{"formula": "AuSnAsTe3", "sg": "P21/m, no. 11", "case": "197Au Mössbauer spectrum", "xc": "r2SCAN+rVV10", "ΔEQ(Au) [mm/s]": -1.39, "electric field gradient (EFG) Vzz at gold nuclei [×10²¹ V/m²]": -12.6, "(Vxx − Vyy)/Vzz at the Au site": 0.52}
{"formula": "MgIr2Cu", "sg": "C2/m", "case": "193Ir Mössbauer spectrum", "xc": "DFT (r2SCAN)", "ΔEQ(Ir) [mm/s]": 1.02, "electric field gradient (EFG) Vzz at iridium nuclei [×10²¹ V/m²]": 5.87, "(Vxx − Vyy)/Vzz at the Ir site": 0.88}
{"formula": "Hf3Mn2Au", "sg": "P4/mmm, no. 123", "case": "197Au Mössbauer spectrum", "xc": "DFT (r2SCAN)", "ΔEQ(Au) [mm/s]": -1.91, "electric field gradient (EFG) Vzz at gold nuclei [×10²¹ V/m²]": -18.0, "(Vxx − Vyy)/Vzz at the Au site": 0.00}
{"formula": "KIrTeO6", "sg": "Imma, no. 74", "xc": "DFT (r2SCAN)", "calculated energy gap including spin-orbit interaction [eV]": 0.31}
{"formula": "CsGdS2", "sg": "R-3m, no. 166", "xc": "r2SCAN + spin-orbit coupling", "orbital magnetic moment of gadolinium with spins along [0.12 0.24 1] [Bohr magnetons]": 0.018, "m_orb(Gd) for M ∥ a [Bohr magnetons]": 0.017}
{"formula": "CoPt2", "sg": "Cmcm, no. 63", "xc": "r2SCAN + spin-orbit coupling", "magnetic anisotropy constant K [MJ/m³]": 5.81, "magnetocrystalline anisotropy energy [meV per magnetic atom]": 1.5, "anisotropy field [T]": 18, "magnetic hardness parameter κ": 3.40, "theoretical (BH)_max [kJ/m³]": 126}
{"formula": "junction between Cd0.875Mg0.125S0.875Te0.125 and In0.1875Al0.8125P0.5Sb0.5 (substrate: InP(110))", "xc": "HSE06 + spin-orbit coupling", "remark": "this method failed a lab check: barrier for electrons", "conduction-band offset (In0.1875Al0.8125P0.5Sb0.5 minus Cd0.875Mg0.125S0.875Te0.125) [eV]": 0.804}
{"formula": "CoIrZnGe", "sg": "F-43m, no. 216", "xc": "r2SCAN + spin-orbit coupling", "Co orbital magnetic moment (spin quantization axis along c) [Bohr magnetons]": 0.008, "Ir orbital magnetic moment (spin quantization axis along c) [Bohr magnetons]": 0.010, "m_orb(Co) for M ∥ a [Bohr magnetons]": 0.039, "m_orb(Ir) for M ∥ a [Bohr magnetons]": 0.018}
{"formula": "C30H44P2PtS2", "sg": "P-1, no. 2", "xc": "r2SCAN+rVV10", "average C Bader charge [e]": -0.17, "average H Bader charge [e]": 0.02}
{"formula": "RbCuZrS3", "sg": "Cmcm", "case": "on the r2SCAN structure", "observed": "band gap = 1.44 eV (diffuse reflectance)", "xc": "G0W0 and the Bethe-Salpeter equation, for the lowest exciton, which may be dark or indirect", "calculated Eg^opt [eV]": 1.47}
{"formula": "Cu2WO4", "sg": "P-1, no. 2", "case": "substitutional tantalum impurity at the tungsten site, 2i position, fractional coordinates 0.49, 0.07, 0.82", "xc": "r2SCAN with HSE06 band edges", "remark": "further charges may be stable", "(0/−) thermodynamic transition level above the valence band edge [eV]": 0.53, "(0/−) thermodynamic transition level below the conduction band edge [eV]": 1.80}
{"formula": "Hf2Fe3Pt", "sg": "P63/mmc, no. 194", "xc": "DFT (r2SCAN)", "electric field gradient (EFG) Vzz at hafnium nuclei [×10²¹ V/m²]": 3.54, "absolute value of eQV_zz/h at the hafnium nucleus [MHz]": 288, "frequency of the uppermost Hf NQR line [MHz]": 61.8}
{"formula": "Ba2ZrS4(001)/PbSe(100) junction", "xc": "r2SCAN+rVV10 with HSE06 band edges", "remark": "this method missed its lab check", "conduction-band offset (Ba2ZrS4 minus PbSe) [eV]": 0.22}
{"formula": "LiPb(CO3)2", "sg": "R-3, no. 148", "xc": "r2SCAN shifted to the HSE06 gap", "n⊥c (λ = 589 nm)": 1.75, "refractive index at 589 nm for light polarized along c": 2.03}
{"formula": "Nb5Cu4Si4", "sg": "I4/m, no. 87", "case": "neutral niobium vacancy, 2a site (0, 0, 0), Nb-rich conditions", "xc": "DFT (r2SCAN)", "energy of formation with atoms fixed at their unrelaxed positions [eV]": 4.07}
{"formula": "Ti2Pt2InSb", "sg": "I-42d, no. 122", "xc": "HSE06 + spin-orbit coupling", "σ/τ (undoped, 600 K) [×10¹⁸ per Ω m s]": 9.2e-05, "σ/τ (undoped, 900 K) [×10¹⁸ per Ω m s]": 0.0080}
{"formula": "Rh6Sn5B2", "sg": "P-62m, no. 189", "xc": "DFT (r2SCAN)", "lowest volume plasmon energy Ep [eV]": 16.99, "spectral width of the indefinite-permittivity range [eV]": 0.00}
{"formula": "BaPd(PO4)2", "sg": "C2/m, no. 12", "case": "antisite barium on the palladium sublattice, in equilibrium with the host's decomposition products", "xc": "r2SCAN with HSE06 band edges", "remark": "further charges may be stable", "E_f(q = 0, EF = E_VBM) [eV]": 4.89, "E_f(q = -1, EF = E_VBM) [eV]": 6.07, "E_f(q = -2, EF = E_VBM) [eV]": 7.47}
{"formula": "K5Te3", "sg": "I4/m, no. 87", "xc": "r2SCAN + spin-orbit coupling", "remark": "The undoped crystal's own electrons and holes change the coefficient by 10 μV/K or more up to 10¹⁹ per cm³ at 300 K, up to 10²¹ at 600 K and up to 10²¹ at 900 K, and the second set's often at heavier doping and lower temperature too. Those values, of which some even have their sign reversed, hang on the gap, and on giving electrons and holes the same relaxation time. r2SCAN usually makes a gap too narrow. HSE06 gives these bands a gap of 0.74 eV; The holes are so heavy that they may hop rather than move in bands, which the calculation assumes", "intrinsic a-axis conductivity per unit relaxation time (σa/τ) at T = 900 K [×10¹⁸ per Ω m s]": 0.089}
{"formula": "TaCoRuIr", "sg": "Pmmm", "xc": "r2SCAN + spin-orbit coupling", "m_orb(Ru) for M ∥ a [Bohr magnetons]": 0.002}
{"formula": "CaSn4Se5", "sg": "Immm, no. 71", "case": "electrons", "xc": "HSE06 + spin-orbit coupling", "maximum power factor per unit relaxation time (PF/τ) at 900 K [×10¹⁰ W/(m K² s)]": 46}
{"formula": "CaZrIrO6", "sg": "P-31c, no. 163", "xc": "DFT (r2SCAN)", "magnitude of the spin contribution to the iridium magnetic moment in the presence of SOC [Bohr magnetons]": 1.08, "magnitude of the spin contribution to the oxygen magnetic moment in the presence of SOC [Bohr magnetons]": 0.16}
{"formula": "ScVO3", "sg": "R-3, no. 148", "xc": "r2SCAN + spin-orbit coupling", "magnetic anisotropy constant K [MJ/m³]": -0.35, "magnetocrystalline anisotropy energy [meV per magnetic atom]": -0.12}
{"formula": "C13H9N4S3", "sg": "P-1, no. 2", "xc": "r2SCAN+rVV10", "dNN(C–H) [angstrom]": 1.08, "dNN(C–N) [angstrom]": 1.31, "distance between nearest carbon atoms [angstrom]": 1.38, "dNN(N–S) [angstrom]": 1.64, "dNN(C–S) [angstrom]": 1.73}